Computed values

We ran HISS on monoclinic Pt2WV (No. 12) and found that its calculated E_gap is 0.00 eV.
When tetragonal Sn4HgSeTe4 (No. 107) is calculated with GGA-PBEsol, the formation enthalpy is -0.26 eV per atom.
We ran PET-OMat-S (machine-learned potential) on tetragonal Al2InIr3 (No. 123) and found that its average volume per atom is 14.9 A^3/atom.
We ran TM on diamond cubic tin ([001] axis strained uniaxially by +1.6%) and found that its average volume per atom is 34.5 A^3/atom. When unstrained Sn (Fd-3m) is measured, the volume is 34.19 Å³/atom (diffraction).